We ran DFT-PBEsol on TiGe2TaO6 (space group Fm-3m, no. 225) (under 16 GPa pressure) and found that its lattice constant a is 7.655 Å, its density is 6.960 g/cm³, its mean distance to the nearest neighbour is 2.059 Å, its shortest distance from Ta to its first shell of neighbours is 1.935 Å, its longest distance from Ta to its first shell of neighbours is 1.935 Å and its change in volume is -6.640 %.
When ordered Cd0.5Hg0.5Te (space group P3m1, no. 156) (under 4 GPa pressure) is calculated with DFT (LDA), the lattice constant a is 4.435 Å, the lattice constant c is 7.291 Å, the density is 7.595 g/cm³, the mean distance to the nearest neighbour is 2.720 Å, the shortest distance from Hg to its first shell of neighbours is 2.727 Å and the longest distance from Hg to its first shell of neighbours is 2.730 Å.
We ran DFT-PBEsol on CoNi4Si10 (space group Immm) (+2% biaxial strain in the (010) plane) and found that its lattice constant a is 3.872 Å, its lattice constant b is 5.222 Å, its lattice constant c is 19.34 Å, its density is 4.878 g/cm³, its mean distance to the nearest neighbour is 2.317 Å and its shortest distance from Si to its first shell of neighbours is 2.304 Å.
When La2Ni2Ga3Al (space group Amm2) is calculated with DFT-PBEsol, the lattice constant a is 4.178 Å, the lattice constant b is 4.234 Å, the lattice constant c is 17.54 Å, the density is 6.759 g/cm³, the mean distance to the nearest neighbour is 2.615 Å and the shortest distance from La to its first shell of neighbours is 3.198 Å.
When Ti2MnNb6O21 (space group Cm, no. 8) is calculated with PBE+U, the lattice constant a is 20.56 Å, the lattice constant b is 3.852 Å, the lattice constant c is 12.11 Å and the β of the conventional cell is 120.3 °.
When InGaO3 (space group Cm, no. 8) (uniaxial strain ε = +2% along [010]) is calculated with DFT-PBE, the lattice constant a is 12.76 Å, the lattice constant b is 3.341 Å, the lattice constant c is 6.136 Å, the density is 6.023 g/cm³, the mean distance to the nearest neighbour is 1.964 Å and the shortest distance from O to its first shell of neighbours is 1.894 Å.
When Bi2FeAlO6 (space group Pmm2) (+1% biaxial strain in the (001) plane) is calculated with rev-vdW-DF2 (remark: not the ground state), the lattice constant a is 3.724 Å, the lattice constant b is 7.438 Å, the lattice constant c is 4.651 Å, the density is 7.692 g/cm³, the mean distance to the nearest neighbour is 1.951 Å and the shortest distance from Bi to its first shell of neighbours is 2.321 Å.
We ran DFT-r2SCAN on β-yttrium disilicate (space group C2/m, no. 12) (-1% (100) biaxial strain) and found that its lattice constant a is 6.926 Å, its lattice constant b is 8.903 Å, its lattice constant c is 4.689 Å, its density is 4.052 g/cm³, its mean distance to the nearest neighbour is 1.737 Å and its shortest distance from O to its first shell of neighbours is 1.619 Å. Measurements on Y2Si2O7 (C2/m) find a = 6.875, b = 8.97, c = 4.721 Å (powder diffraction, on the paper's own axes). Measurements on unstrained Y2Si2O7 (keiviite, monoclinic, thortveitite group, C2/m) find a density of 4.05 g/cm³.
We ran DFT-PBE on ordered Mg0.5Zn0.5O (space group P4/mmm, no. 123) (+1% (001) biaxial strain) and found that its lattice constant a is 3.071 Å, its lattice constant c is 4.252 Å, its density is 5.040 g/cm³, its mean distance to the nearest neighbour is 2.126 Å, its shortest distance from Mg to its first shell of neighbours is 2.126 Å and its longest distance from Mg to its first shell of neighbours is 2.171 Å.
We ran rev-vdW-DF2 on GaBNSb (space group Pmm2, no. 25) (under 3 GPa pressure) and found that its lattice constant a is 2.680 Å, its lattice constant b is 3.083 Å, its lattice constant c is 7.608 Å, its density is 5.715 g/cm³, its mean distance to the nearest neighbour is 1.915 Å and its shortest distance from Sb to its first shell of neighbours is 2.531 Å.
When Al2NP (space group R3m, no. 160) is calculated with DFT-PBE, the lattice constant a is 3.480 Å, the lattice constant c is 17.49 Å, the density is 2.688 g/cm³ and the mean distance to the nearest neighbour is 2.040 Å.
When MgZn3Sn2Si2N8 (space group C2, no. 5) (uniaxial strain ε = +2.4% along [100]) is calculated with DFT-PBE, the lattice constant a is 6.760 Å, the lattice constant b is 8.825 Å, the lattice constant c is 6.613 Å, the density is 5.270 g/cm³, the mean distance to the nearest neighbour is 1.888 Å and the shortest distance from Sn to its first shell of neighbours is 2.077 Å.
When BaPbHf2O6 (space group P4/mmm) (-0.8% biaxial strain in the (001) plane) is calculated with DFT-r2SCAN, the lattice constant a is 5.828 Å, the lattice constant c is 4.174 Å, the density is 9.341 g/cm³, the mean distance to the nearest neighbour is 2.236 Å, the shortest distance from Ba to its first shell of neighbours is 2.914 Å and the longest distance from Ba to its first shell of neighbours is 2.933 Å.
When AuSn2Sb2 (space group P-3m1) (at 2 GPa) is calculated with DFT-PBE, the lattice constant a is 3.349 Å, the lattice constant c is 25.80 Å, the density is 8.986 g/cm³ and the mean distance to the nearest neighbour is 3.137 Å.
When Pb3SnTi2O9 (space group Cmmm, no. 65) (under 4.5 GPa pressure) is calculated with DFT-r2SCAN, the lattice constant a is 5.596 Å, the lattice constant b is 16.78 Å, the lattice constant c is 3.966 Å, the density is 8.741 g/cm³, the mean distance to the nearest neighbour is 2.089 Å and the shortest distance from Sn to its first shell of neighbours is 1.983 Å.
When CdSn5O6 (space group Cm, no. 8) is calculated with DFT-PBE, the lattice constant a is 10.56 Å, the lattice constant b is 5.508 Å, the lattice constant c is 7.991 Å, the density is 6.015 g/cm³, the mean distance to the nearest neighbour is 2.216 Å and the β of the conventional cell is 107.7 °.